DFT results

## Se [P3121]
LDA results
elastic constant C33: 116.7 GPa
elastic constant C44: 49.62 GPa
Poisson's ratio (Hill average): 0.224
observed: C33 74.1 GPa, C44 14.9 GPa (hexagonal, single crystal, 300 K), Poisson's ratio 0.27

## CdI2 [R-3m]
rVV10 results
elastic constant C33: 27.07 GPa
elastic constant C44: 6.01 GPa

## Li2SnN2 [P-3m1]
PBE results
elastic constant C33: 180.5 GPa
elastic constant C44: 87.10 GPa
Poisson's ratio (Hill average): 0.199
longitudinal speed of sound in a polycrystal: 6.622 km/s
transverse speed of sound in a polycrystal: 4.060 km/s
elastic Debye temperature: 613.4 K

## HfZrN2 [P4/nmm]
PBE results
elastic constant C33: 542.1 GPa
elastic constant C44: 118.2 GPa
Poisson's ratio (Hill average): 0.251
longitudinal speed of sound in a polycrystal: 6.671 km/s
transverse speed of sound in a polycrystal: 3.847 km/s
elastic Debye temperature: 556.3 K

## ZrOSe [P4/nmm]
PBE results
elastic constant C33: 195.3 GPa
elastic constant C44: 86.28 GPa
Poisson's ratio (Hill average): 0.273
longitudinal speed of sound in a polycrystal: 6.032 km/s
transverse speed of sound in a polycrystal: 3.373 km/s
elastic Debye temperature: 450.6 K

## Sr3Al3Si2TaO14 [P321], on the lattice of Sr3Ga3Si2TaO14
PBEsol results
elastic constant C33: 185.3 GPa
elastic constant C44: 54.92 GPa
Poisson's ratio (Hill average): 0.263
longitudinal speed of sound in a polycrystal: 5.940 km/s
transverse speed of sound in a polycrystal: 3.367 km/s
elastic Debye temperature: 473.0 K

## Li5ZrNAs2 [P4/mmm]
r2SCAN results
elastic constant C33: 214.7 GPa
elastic constant C44: 37.65 GPa
Poisson's ratio (Hill average): 0.210
longitudinal speed of sound in a polycrystal: 6.062 km/s
transverse speed of sound in a polycrystal: 3.674 km/s
elastic Debye temperature: 487.5 K

## silver gallium ditelluride [I-42d]
r2SCAN results
elastic constant C33: 58.82 GPa
elastic constant C44: 24.74 GPa
Poisson's ratio (Hill average): 0.328
longitudinal speed of sound in a polycrystal: 3.472 km/s
transverse speed of sound in a polycrystal: 1.758 km/s
elastic Debye temperature: 187.5 K
observed: longitudinal speed of sound 2.99 km/s, Debye temperature 212 K (chalcopyrite)

## Cs2RbTaO8 [I-42m]
LDA results
elastic constant C33: 58.71 GPa
elastic constant C44: 10.02 GPa

## InGaSc2N4 [P-42m], on the lattice of InGaAl2N4
PBE results
elastic constant C33: 283.3 GPa
elastic constant C44: 37.44 GPa

## NaSnN [P63mc]
PBEsol results
elastic constant C33: 89.02 GPa
elastic constant C44: 15.34 GPa
Poisson's ratio (Hill average): 0.253
longitudinal speed of sound in a polycrystal: 4.559 km/s
transverse speed of sound in a polycrystal: 2.621 km/s
elastic Debye temperature: 334.9 K

## AlBNAs [R3m]
LDA results
elastic constant C33: 364.7 GPa
elastic constant C44: 74.35 GPa

## MgZr2N3I [P4/mmm]
r2SCAN results
elastic constant C33: 142.0 GPa
elastic constant C44: 26.07 GPa
Poisson's ratio (Hill average): 0.286
longitudinal speed of sound in a polycrystal: 5.706 km/s
transverse speed of sound in a polycrystal: 3.125 km/s
elastic Debye temperature: 415.9 K

## wurtzite AlN [P63mc]
PBE results
elastic constant C33: 355.3 GPa
elastic constant C44: 112.2 GPa
observed: C33 388.5 GPa (single crystal, 300 K), C44 118 GPa (hexagonal, single crystal, 298 K)

## tetragonal lanthanum oxide chloride [P4/nmm]
PBEsol results
elastic constant C33: 107.2 GPa
elastic constant C44: 32.73 GPa
Poisson's ratio (Hill average): 0.293
longitudinal speed of sound in a polycrystal: 4.925 km/s
transverse speed of sound in a polycrystal: 2.663 km/s
elastic Debye temperature: 330.3 K

## Ba2RuTiO6 [P4/mmm]
PBEsol results
elastic constant C33: 329.2 GPa
elastic constant C44: 109.0 GPa

## tungstenite (tungsten(IV) sulfide) [P6_3/mmc]
GFN1-xTB (tight binding) results
remark: doubtful: it relaxed to a cell whose proportions differ from the given one's by over 8%
elastic constant C33: 81.85 GPa
elastic constant C44: 12.38 GPa
Poisson's ratio (Hill average): 0.257

## gallium mononitride
PBEsol results
elastic constant C33: 381.9 GPa
elastic constant C44: 91.49 GPa
Poisson's ratio (Hill average): 0.261
Vickers hardness (empirical estimate): 16.19 GPa
longitudinal speed of sound in a polycrystal: 7.365 km/s
transverse speed of sound in a polycrystal: 4.187 km/s
observed: C33 398 GPa (wurtzite), C44 105 GPa (298 K), Poisson's ratio 0.23 (wurtzite), nanoindentation hardness 15.5 GPa (wurtzite, 300 K), longitudinal speed of sound 7.8 km/s (from the single-crystal elastic constants), transverse speed of sound 4.444 km/s (single crystal, average of measured single-crystal elastic constants)

## B2AsSb [P-4m2]
PBEsol results
elastic constant C33: 232.4 GPa
elastic constant C44: 121.4 GPa
Poisson's ratio (Hill average): 0.167
Vickers hardness (empirical estimate): 15.60 GPa
longitudinal speed of sound in a polycrystal: 6.673 km/s
transverse speed of sound in a polycrystal: 4.218 km/s

## GeSi3 [P3m1]
LDA results
elastic constant C33: 213.6 GPa
elastic constant C44: 49.89 GPa

## Mo2Ag2Cu [I4mm]
PBE results
elastic constant C33: 200.7 GPa
elastic constant C44: 82.35 GPa

## PCl3 [P63]
r2SCAN+D3(BJ) results
elastic constant C33: 8.66 GPa
elastic constant C44: 5.55 GPa
Poisson's ratio (Hill average): 0.298

## Ga2SeS [P-6m2]
PBE+D3(BJ) results
elastic constant C33: 41.25 GPa
elastic constant C44: 9.85 GPa
Poisson's ratio (Hill average): 0.245

## gallium monophosphide [R-3m]
PBE results
elastic constant C33: 164.8 GPa
elastic constant C44: 41.40 GPa
Poisson's ratio (Hill average): 0.212
Vickers hardness (empirical estimate): 7.091 GPa
longitudinal speed of sound in a polycrystal: 5.738 km/s
transverse speed of sound in a polycrystal: 3.469 km/s
observed: GaP (F-43m): Knoop hardness 9.5 GPa, longitudinal speed of sound 6.32 km/s (298 K), transverse speed of sound 3.75 km/s; GaP (zincblende, F-43m): Poisson's ratio 0.307

## TaNbGa6 [P4/mmm]
PBEsol results
elastic constant C33: 280.3 GPa
elastic constant C44: 85.16 GPa
Poisson's ratio (Hill average): 0.228
longitudinal speed of sound in a polycrystal: 5.405 km/s
transverse speed of sound in a polycrystal: 3.208 km/s
elastic Debye temperature: 423.8 K

## BAs [P-6m2]
rev-vdW-DF2 results
elastic constant C33: 24.00 GPa
elastic constant C44: 5.72 GPa

## Si3Sn [P-4m2]
PBE results
elastic constant C33: 117.7 GPa
elastic constant C44: 56.25 GPa
Poisson's ratio (Hill average): 0.226
Vickers hardness (empirical estimate): 7.093 GPa
longitudinal speed of sound in a polycrystal: 6.129 km/s
transverse speed of sound in a polycrystal: 3.647 km/s

## NbW3Se8 [P-6m2]
GFN1-xTB (tight binding) results
elastic constant C33: 88.14 GPa
elastic constant C44: 9.64 GPa
Poisson's ratio (Hill average): 0.272

## geikielite (MgTiO3) [R-3], on the lattice of MgGeO3
PBEsol results
elastic constant C33: 302.4 GPa
elastic constant C44: 93.32 GPa
Poisson's ratio (Hill average): 0.299
longitudinal speed of sound in a polycrystal: 9.063 km/s
transverse speed of sound in a polycrystal: 4.849 km/s
elastic Debye temperature: 753.7 K
observed: unstrained MgTiO3 (R-3): Debye temperature 687 K (from elastic constants, from the density and sound velocities measured by Liebermann); unstrained MgTiO3 (ilmenite structure, R-3): longitudinal speed of sound 8.38 km/s (polycrystal), transverse speed of sound 4.49 km/s (polycrystal)

## 1T-PtS2 [P-3m1]
rVV10 results
elastic constant C33: 34.63 GPa
elastic constant C44: 27.78 GPa
Poisson's ratio (Hill average): 0.225

## Cu2InScO4 [P-3m1]
PBE results
elastic constant C33: 331.0 GPa
elastic constant C44: 19.25 GPa
Poisson's ratio (Hill average): 0.356
longitudinal speed of sound in a polycrystal: 5.853 km/s
transverse speed of sound in a polycrystal: 2.771 km/s
elastic Debye temperature: 388.1 K

## Al3P2As [P3m1]
LDA results
elastic constant C33: 163.7 GPa
elastic constant C44: 39.70 GPa
hole mass (harmonic mean over directions): 0.309 m_e